First-principles data

We ran DFT (r2SCAN) on a neutral iron-site vacancy (VFe) in cubic Ni$_{3}$FeS$_{4}$ (P-43m, no. 215) (32-atom simulation cell) (remark: doubtful) and found that its average DOS within approximately ±0.4 eV of the Fermi level is 0.610 states/eV per atom, its spin polarization near E$_{F}$ is 43.46 %, its net magnetic moment of the simulation cell (spin only) is 4.011 μB and its max. atomic spin moment m$_{s}$ is 2.334 μB.
When an yttrium-on-magnesium substitution (YMg) in hexagonal magnesium diboride (1/8 substitution) is calculated with DFT (LDA), the average DOS within approximately ±0.4 eV of the Fermi level is 0.208 states/eV per atom.
We ran r2SCAN-L on TiSn2S2Te2Se2 (C2/m) and found that its average DOS within approximately ±0.4 eV of the Fermi level is 0.300 states/eV per atom.
When IrSn4 (C2/m) is calculated with DFT (r2SCAN), the average DOS within approximately ±0.4 eV of the Fermi level is 0.325 states/eV per atom.
We ran MS-B86bl on a gallium-on-indium substitution (GaIn) in cubic InPd$_{7}$ (Fm-3m, no. 225) (1/4 substitution) and found that its average DOS within approximately ±0.4 eV of the Fermi level is 1.161 states/eV per atom.
We ran SG4 on an aluminum-on-tin substitution (Al$_\text{Sn}$) in tetragonal Sn$_{2}$V$_{5}$Ti (P-4m2, no. 115) (1/8 substitution) and found that its average DOS within approximately ±0.4 eV of the Fermi level is 1.401 states/eV per atom.
We ran hybrid DFT (HSE06) on tetragonal Cu$_{6}$AuPt (P4/mmm, no. 123) and found that its average DOS within approximately ±0.4 eV of the Fermi level is 0.177 states/eV per atom.
When orthorhombic CdIr$_{7}$ (Immm, no. 71) is calculated with r2SCAN+SOC, the average DOS within approximately ±0.4 eV of the Fermi level is 0.885 states/eV per atom.
We ran DFT (PBEsol) on Au substituting for Cu in Ir4Cu (I4/m) (1 in 8) and found that its average DOS within approximately ±0.4 eV of the Fermi level is 0.938 states/eV per atom.
We ran DFT (PBEsol) on CoTiO3 (R-3) and found that its average DOS within approximately ±0.4 eV of the Fermi level is 0.493 states/eV per atom, its spin polarization near E$_{F}$ is -97.53 % and its max. atomic spin moment m$_{s}$ is 2.490 μB. In the lab, CoTiO3 (R-3) shows an ordered moment of 3.08 μB (for Co, at 1.5 K, by neutron diffraction, on a powder).
We ran DFT (r2SCAN) on a lead-on-gallium substitution (PbGa) in tetragonal Al$_{2}$GaCo$_{3}$ (P4/mmm, no. 123) (1/4 substitution) and found that its average DOS within approximately ±0.4 eV of the Fermi level is 0.426 states/eV per atom, its spin polarization near E$_{F}$ is 18.39 %, its net magnetic moment of the simulation cell (spin only) is 4.162 μB and its max. atomic spin moment m$_{s}$ is 0.691 μB.
When a gold-on-platinum substitution (AuPt) in 1T-platinum diselenide (1/9 substitution) is calculated with rev-vdW-DF2, the average DOS within approximately ±0.4 eV of the Fermi level is 0.339 states/eV per atom.
When an antimony-on-silicon substitution (SbSi) in tetragonal Cr$_{2}$La$_{2}$CSi$_{2}$ (I4/mmm, no. 139) (Sb doping level: 25%) is calculated with optB86b-vdW, the average DOS within approximately ±0.4 eV of the Fermi level is 1.007 states/eV per atom.
When tetragonal Sn$_{3}$GaMg$_{4}$ (P4/mmm, no. 123) is calculated with DFT (PBEsol) (remark: doubtful), the average DOS within approximately ±0.4 eV of the Fermi level is 0.439 states/eV per atom.
When a zinc-on-aluminum substitution (ZnAl) in tetragonal AlPt$_{3}$ (P4/mbm, no. 127) (Zn doping level: 12.5%) is calculated with DFT (PBEsol) (remark: doubtful: the k-mesh, or the interpolation on it, may be too coarse), the average DOS within approximately ±0.4 eV of the Fermi level is 0.561 states/eV per atom.
When a neutral sulfur-site vacancy (VS) (next to 2 Mo and 1 Re) in orthorhombic ReMo$_{3}$S$_{6}$Se$_{2}$ (Pmm2, no. 25) (24-atom simulation cell) is calculated with DFT (r2SCAN), the average DOS within approximately ±0.4 eV of the Fermi level is 0.170 states/eV per atom.